crystal, symmetry, functional, remark, average volume per atom [Å³/atom], measured
InAl2N3, #31, HSE06 hybrid DFT, -, 11.9, -
Lu2Sc2In2O, #69, SevenNet-0 (machine-learned potential), doubtful: it relaxed to a cell whose proportions differ from the given one's by over 8%, 22.4, -
Cs2LiDyBr6, P4/mmm, PET-OMat-S (machine-learned potential), -, 35.9, -
Y2Cu8AlGa3, #115, SevenNet-l3i5 (machine-learned potential), -, 15.1, -
VIn3O6, #146, MACE-MPA-0 (machine-learned potential), -, 12.5, -
Ni4MnFe3, I4/mmm, r2SCAN+rVV10, doubtful: it relaxed to a cell whose proportions differ from the given one's by over 8%, 11.4, -
La2AsTe, R-3m, PET-OMAD-S (machine-learned potential), -, 30.8, -
Ca3MgLa2Pt4, #21, DFT (PBEsol), -, 23.7, -
YSc2GaC, #123, DFT (PBEsol), -, 19.0, -
AuCu2Sn3, #164, PET-MAD-S 1.6 (machine-learned potential), -, 20.0, -
Sc2AlNbO7, #8, DFT (PBEsol), -, 13.0, -
In2AlP2As, #1, r2SCAN meta-GGA, -, 24.6, -
BaAg2GaGe, #129, DFT-LDA, -, 21.8, -
AuCu2I2Br2, #35, DFT (PBEsol), -, 28.6, -
K2InCl3, Immm, r2SCAN meta-GGA, -, 31.7, -
Ti3Ag3S8, #166, PET-MAD-S 1.6 (machine-learned potential), -, 20.0, -
Al2PN, P4/mmm, vdW-DF3-opt2, -, 12.6, -
W2Pt2AgAu, #74, r2SCAN meta-GGA, -, 16.1, -
K4In4As3P, #1, PET-MAD-S 1.6+D3(BJ) (machine-learned potential), -, 29.9, -
Sr3Lu4O9, #146, DFT (PBEsol), -, 15.2, -
CuAu-type CuInSe2, -, r2SCAN meta-GGA, -, 24.6, CuInSe2 (I-42d): volume = 24.24 Å³/atom (diffraction)
Cu4SnSiS6, #8, PET-OMat-S (machine-learned potential), -, 19.1, -
ZrTi4Pt, #65, PET-OMat-S (machine-learned potential), -, 17.6, -
YScVAsO8, #119, DFT (PBEsol), -, 12.4, -
Mg2ZnCd2HgTe6, #8, HSE06 hybrid DFT, -, 33.7, -
Pt2NiPd5Ge4Si4, #107, PET-OMat-S (machine-learned potential), -, 15.1, -
CaIn2Ir4Sn4, #121, DFT (PBEsol), -, 21.2, -
Li3AgHg2Si2Se8, #1, PET-MAD-S 1.6 (machine-learned potential), -, 24.7, -
TaTi2Mo5, #69, r2SCAN meta-GGA, -, 15.9, -
Mg3Ni2PdGa3, #174, r2SCAN-L, -, 15.0, -
Y3Au2Zn, #123, PET-OMAD-S (machine-learned potential), -, 22.2, -
tetragonal AgTaO3, -, MACE-MPA-0+D3(BJ) (machine-learned potential), -, 12.4, AgTaO3 (R3c): volume = 12.10 Å³/atom (diffraction)